Simulation summary

Experimentally, BAs (F-43m) has a volume of 13.63 Å³/atom (diffraction).
Q: What does GFN1-xTB (tight binding) give for cubic BAs (space group F-43m)?
A: The volume is 13.1 Å³ per atom.

Task: estimate the r2SCAN result for TiSiC2 (space group Pmn21).
Answer: volume 11.7 Å³ per atom

Task: estimate the PET-OMat-S (machine-learned potential) result for MgHfCu2 (space group P4/mmm).
Answer: volume 16.4 Å³ per atom

Q: What does r2SCAN give for AcGaF6 (space group R-3m) (at 12 GPa)?
A: The volume is 11.7 Å³ per atom.

Task: estimate the PBEsol result for Ti3Rh (space group Pm-3m).
Answer: volume 15.5 Å³ per atom

Task: estimate the LDA result for Mg2HgZn2Se5 (space group R3m).
Answer: volume 24.4 Å³ per atom

Task: estimate the mBEEF result for CsGeO6I (space group P312).
Answer: volume 16.9 Å³ per atom

Q: What does r²SCAN+D3(BJ) give for Ca2CuSnN (space group P4/mmm)?
A: The volume is 19.6 Å³ per atom.

Task: estimate the r2SCAN result for BAl2N3 (space group Cmc21).
Answer: volume 8.7 Å³ per atom

Q: What does r²SCAN+D3(BJ) give for As4Se7 (space group P-1)?
A: The volume is 26.4 Å³ per atom.

Q: What does r²SCAN+D3(BJ) give for SiBr2Cl (space group C2/m)?
A: The volume is 32.2 Å³ per atom.

In experiments on NaO (P-62m) at ambient pressure, the volume is 12.40 Å³/atom (diffraction).
Task: estimate the PBEsol result for NaO (space group P63/mmc) (at 3 GPa).
Answer: volume 11.7 Å³ per atom

Q: What does vdW-DF3-opt2 give for In2Ga4PSb5 (space group P3m1)?
A: The volume is 29.5 Å³ per atom.

Task: estimate the LDA result for BaHSBr (space group P63mc).
Answer: volume 27.1 Å³ per atom

When unstrained ZnSiO3 (C2/c) is measured, the volume is 11.05 Å³/atom (diffraction).
Task: estimate the r2SCAN result for ilmenite-type ZnSiO3 (space group R-3) (-0.75% uniaxial strain along [1-100]).
Answer: volume 8.9 Å³ per atom

Task: estimate the r2SCAN result for Ru2PtAl3 (space group P4/mmm).
Answer: volume 13.5 Å³ per atom

Task: estimate the r²SCAN+D3(BJ)-ATM result for ordered Zr0.5Ti1.5Ge (space group I4mm).
Answer: volume 17.0 Å³ per atom

Task: estimate the rVV10 result for SnPb3F4Br4 (space group Cm) (+0.8% uniaxial strain along [010]).
Answer: volume 26.9 Å³ per atom

Q: What does PBEsol give for RbIrS2 (space group R3m)?
A: The volume is 20.7 Å³ per atom.

Task: estimate the HISS result for Y4C2SbP (space group P-6m2).
Answer: volume 20.9 Å³ per atom

Task: estimate the PET-OMat-S+D3(BJ) (machine-learned potential) result for ordered In0.25Ga0.75N (space group Pmm2) (at 16 GPa).
Answer: volume 11.5 Å³ per atom

Task: estimate the PBEsol result for Y2Ga2Se (space group R-3m).
Answer: volume 21.4 Å³ per atom

Experimentally, CaO (Fm-3m) has a volume of 13.97 Å³/atom (293 K, diffraction).
Q: What does LDA give for rocksalt CaO (space group Fm-3m)?
A: The volume is 13.1 Å³ per atom.

As measured, SrO2 (I4/mmm) has a volume of 13.76 Å³/atom (diffraction).
Task: estimate the HSE06 result for SrO2 (space group Cmcm).
Answer: volume 17.4 Å³ per atom